Computed values

Compound, Symmetry, Case, Method, Remark, Result, observed
V3In, Cmcm, -, HISS+SOC, -, theoretical band-gap energy 0.00 eV, "V3In (A15, Pm-3n): band gap = 0 eV (a metal, no gap)"
HfSnPt2S8, P2/m, on the lattice of TiSnPt2S8, rVV10, -, density of states N(E) averaged over approximately E_F ± 0.4 eV 0.188 states/eV per atom; VRH shear modulus G 30.00 GPa; E_Hill 76.66 GPa; VRH Poisson's ratio 0.278, -
monoclinic Ti5Zn2, No. 12, -, PET-OMat-S (machine-learned potential), without LO-TO splitting, ω_max(Γ) 269 cm^-1, -
rhombohedral AgAl2Co2Cu3, No. 160, -, SevenNet-l3i5 (machine-learned potential), -, mean atomic volume 12.6 Å^3/atom, -
monoclinic MgPb3S4, No. 12, -, PBEsol, -, conduction-band effective mass 0.24 m_0, -
hexagonal GaNiZr, No. 189, -, WC, -, density of states N(E) averaged over approximately E_F ± 0.2 eV 0.412 states/eV per atom, -
tetragonal MoNb2Ru, No. 123, -, r²SCAN, "doubtful: differences from other cells or methods may come from unequal k-meshes, smearings or other settings", VRH shear modulus G 98.99 GPa; E_Hill 261.1 GPa; elastic modulus C11 425.4 GPa; elastic modulus C12 156.1 GPa; elastic modulus C13 140.5 GPa; elastic modulus C33 432.9 GPa, -
Ni4AgSn2Sb, I4/mmm, -, HSE06, -, E_form 0.15 eV atom⁻¹, -
monoclinic NOSb, No. 9, -, PBEsol, -, mean atomic volume 20.1 Å^3/atom, -
tetragonal ordered Zr0.8Ti0.2Mg, No. 123, +2% biaxial strain in the (001) plane, HSE12, -, density of states N(E) averaged over approximately E_F ± 0.2 eV 0.313 states/eV per atom, -
trigonal Ta2W7, No. 164, -, PET-OMat-S (machine-learned potential), -, elastic modulus C44 118.1 GPa; VRH Poisson's ratio 0.318; longitudinal sound speed in the polycrystalline material 4.783 km/s; isotropic aggregate V_S 2.470 km/s; Debye temperature derived from elastic moduli 323.2 K, -
orthorhombic Ag4Br8CdHg, No. 38, -, ωB97X, -, theoretical minimum direct band gap 6.914 eV; optical transition energy (median) 13.40 eV, -
orthorhombic In3O2Sr7, No. 65, -, vdW-DF3-opt2, -, density of states N(E) averaged over approximately E_F ± 0.4 eV 0.480 states/eV per atom, -
tetragonal CuLa2Ni4Si3, No. 115, -, LAK, -, reflectance at 589 nm 53.14 %; real part of the complex refractive index at 589 nm 2.497; optical extinction coefficient at a wavelength of 589 nm 3.014; real part of the complex refractive index at 193 nm 1.708; optical extinction coefficient at a wavelength of 193 nm 2.015, -
NbRu4Mo5, P4/mmm, -, r²SCAN, -, "density 10.62 g/cc; average nearest-neighbor distance 2.674 Å; length of lattice vector a 3.219 Å; unit-cell edge length c 14.73 Å; ⟨d_NN⟩ (Ru site, 8-fold coordination) 2.699 Å", -
chalcopyrite AgGaTe2, -, at 1 GPa, CAM-B3LYP, -, theoretical band-gap energy 3.54 eV, AgGaTe2 (I-42d) at ambient pressure: band gap = 1.32 eV
cubic Ca6Ga2O, No. 225, -, PBEsol, -, softest optical mode frequency at q = 0 (negative if unstable) -67.42 cm^-1, -
orthorhombic Co7Ni2, No. 71, -, PBEsol, -, mean atomic volume 10.4 Å^3/atom, -
Zr2CoRh, Cmmm, -, MACE-MPA-0 (machine-learned potential), -, VRH shear modulus G 30.20 GPa; E_Hill 84.48 GPa; VRH Poisson's ratio 0.399; longitudinal sound speed in the polycrystalline material 4.644 km/s; isotropic aggregate V_S 1.906 km/s; Debye temperature derived from elastic moduli 248.8 K, -
orthorhombic C13H6F3I2N, No. 19, at 4 GPa, rVV10, doubtful: the cell isn't fully relaxed, mean atomic volume 11.4 Å^3/atom, "C13H6F3I2N (P212121) at ambient pressure: volume = 13.91 Å³/atom (120 K, diffraction)"
rhombohedral Ni3Se4, No. 166, -, r2SCAN+rVV10, -, length of lattice vector a 3.545 Å; unit-cell edge length c 33.07 Å; density 6.810 g/cc; average nearest-neighbor distance 2.330 Å, "Ni3Se4 (trüstedite, Fd-3m): density = 6.62 g/cm³ (calculated from X-ray cell)"
HfMn3Ga8, P3m1, at 3 GPa, TM, -, density of states N(E) averaged over approximately E_F ± 0.4 eV 0.453 states/eV per atom; spin polarization P close to the Fermi level -4.94 %; largest on-site spin moment 3.581 μ_B, -
orthorhombic Cu4MnPd3, No. 71, -, r²SCAN, -, length of lattice vector a 3.677 Å; lattice parameter b 3.853 Å; unit-cell edge length c 14.98 Å; density 9.835 g/cc; average nearest-neighbor distance 2.572 Å, -
rhombohedral IrLiO6Sn2, No. 146, -, HSE06, -, compression modulus 154 GPa, -